Computed values

We ran SevenNet-l3i5 (machine-learned potential) on PtCrO₂ [No. 12] (-3% uniaxial strain along [001]) (remark: doubtful) and found that its strain energy per atom is 7.391 meV/atom and its uniaxial stress (tension positive) is -6.295 GPa.
We ran PBE on ordered Mg₀.₅Cd₀.₅S₀.₅Se₀.₅ [No. 156] (+1.2% biaxial strain in the (10-10) plane) and found that its theoretical bandgap is 1.25 eV.
We ran rev-vdW-DF2 on Sn3C2Ge [P3m1] and found that its atomic volume is 20.1 Å3/atom.
We ran PBEsol on Hf₃VC₂N₂ [No. 160] and found that its atomic volume is 11.0 Å3/atom.
When a sheet of HfZrSiGeTe8 (+2% uniaxial strain along a shortest lattice vector) is calculated with SevenNet-l3i5 (machine-learned potential), the strain energy per atom is 1.664 meV/atom and the uniaxial membrane stress (negative in compression) is 0.716 N/m.
We ran optB88-vdW on ordered W₀.₅Mo₀.₅S₂ [No. 187] (+2.25% biaxial strain in the (0001) plane) and found that its strain energy per atom is 15.11 meV/atom and its average in-plane normal stress (+ tensile, − compressive) is 5.652 GPa.
We ran PBEsol on ordered Co₂Hf₀.₅Zr₀.₅Si₂ [No. 65] (+5.4% shear strain between [010] and [100]) and found that its density of electronic states g(E) within roughly 0.2 eV on either side of the Fermi level is 0.523 states/eV per atom, its strain energy per atom is 14.61 meV/atom and its shear stress is 6.603 GPa.
When InGa₂As₃ [No. 44] (+4.5% uniaxial strain along [001]) is calculated with GFN1-xTB (tight binding), the strain energy per atom is 8.037 meV/atom and the uniaxial stress (tension positive) is 2.463 GPa.
When Zr₄CN₃ [No. 221] (at 7.5 GPa) is calculated with LDA (VWN), the density of electronic states g(E) within roughly 0.2 eV on either side of the Fermi level is 0.284 states/eV per atom.
When a sheet of ordered MoSeTe₀.₅S₀.₅ (+3% biaxial strain in its plane) is calculated with CHGNet 0.3.0 (machine-learned potential), the strain energy per atom is 7.036 meV/atom and the mean normal membrane stress (tension positive) is 0.847 N/m.
When SnSSe [No. 186] is calculated with B3PW91, the theoretical bandgap is 1.62 eV. In experiments on SnSSe (alloy, P-3m1), the band gap is 1.59 eV (nanostructure, diffuse reflectance).
When InScPI [No. 99] is calculated with SCAN (remark: doubtful), the density of electronic states g(E) within roughly 0.2 eV on either side of the Fermi level is 0.065 states/eV per atom.
When GeSi₃C₃Sn [No. 6] (+1.5% uniaxial strain along [001], other dimensions held) is calculated with LDA, the density of electronic states g(E) within roughly 0.4 eV on either side of the Fermi level is 0.102 states/eV per atom, the strain energy per atom is 2.965 meV/atom and the uniaxial stress (tension positive) is 4.614 GPa.
We ran PET-OMat-S (machine-learned potential) on Ta2MoCN2 [Amm2] (remark: without LO-TO splitting) and found that its highest Γ-point phonon frequency is 735 cm^-1.
When ordered Sr₀.₅Ca₀.₅ZrO₃ [No. 225] is calculated with PBEsol (remark: doubtful), the hole eff. mass (directional harmonic avg.) is 1.242 m₀.
When PbSe [No. 225] (on the lattice of PbS) is calculated with PET-OMat-S (machine-learned potential), the bulk modulus B_0 is 67 GPa. As measured, unstrained PbSe (Fm-3m) has a bulk modulus of 54.1 GPa.
We ran PET-OMat-S (machine-learned potential) on TaNbN2 [P3m1] (at 5 GPa) and found that its atomic volume is 13.1 Å3/atom.
When CuCdS₂ [No. 115] is calculated with PBE, the ρ is 4.611 g/cm3, the average nearest-neighbor distance is 2.361 angstrom, the unit cell dimension a is 3.954 angstrom, the unit-cell parameter c is 5.529 angstrom and the mean bond length between the Cd site and its 4 nearest neighbours is 2.533 angstrom.
When wurtzite MgS [No. 186] is calculated with HSE06@PBE, the theoretical bandgap is 4.36 eV.
When Y2MnCoO6 [P-6m2] (+1% biaxial strain in the (11-20) plane) is calculated with SevenNet-l3i5 (machine-learned potential) (remark: not the ground state), the atomic volume is 12.9 Å3/atom.
When Bi3Sb [R3m] (+0.5% biaxial strain in the (0001) plane) is calculated with PBEsol+D3(BJ), the atomic volume is 32.3 Å3/atom.
We ran r²SCAN on GaBiO3 [R-3c] and found that its average electron effective mass is 0.45 m₀.
When Ni3AuAg2 [P-3m1] is calculated with MACE-MPA-0 (machine-learned potential), the lowest zone-center optical phonon frequency (negative if imaginary) is 60.65 cm^-1.
We ran LDA on a sheet of Ge2TeSe (+2% uniaxial strain along a shortest lattice vector) and found that its theoretical direct band gap is 0.927 eV.
When ZrPb4Ge5 [I-4] is calculated with r²SCAN, the theoretical direct band gap is 0.361 eV.
When Rb4MoS4 [P-43m] is calculated with PET-OMat-S (machine-learned potential), the isotropic aggregate V_P is 2.728 km s⁻¹, the polycrystalline shear wave velocity is 1.544 km s⁻¹ and the elastic Debye temperature θ_D is 157.1 K.
We ran PBE on KAgGeF₆ [No. 216] and found that its lowest zone-center optical phonon frequency (negative if imaginary) is -47.84 cm^-1, its mean electronic dielectric constant ε_∞ is 2.213, its polarization-averaged long-wavelength refractive index is 1.488 and its optical anisotropy Δn (n_e − n_o) is 0.000.
We ran PBEsol on FeTaO₄ [No. 14] (remark: not the ground state) and found that its theoretical bandgap is 0.00 eV.
When C15 HfMo₂ (+1% uniaxial strain along [110], other dimensions held) is calculated with r²SCAN, the density of electronic states g(E) within roughly 0.2 eV on either side of the Fermi level is 0.492 states/eV per atom, the strain energy per atom is 1.590 meV/atom and the uniaxial stress (tension positive) is 3.030 GPa.
We ran LDA on Sn2Ge2Se3Te [Pm] (+1.6% uniaxial strain along [010]) and found that its atomic volume is 24.7 Å3/atom.
When ordered Hf₀.₂₅Zr₀.₂₅Ti₀.₅O₂ [No. 21] is calculated with PBEsol, the atomic volume is 12.7 Å3/atom.
When HfCo₄Al₈ [No. 139] (+4.5% biaxial strain in the (110) plane, other dimensions held) is calculated with PBEsol, the average nearest-neighbor distance is 2.549 angstrom, the shortest Hf nearest-neighbour distance is 2.839 angstrom and the longest Hf–X distance (X = first-shell neighbor) is 3.349 angstrom.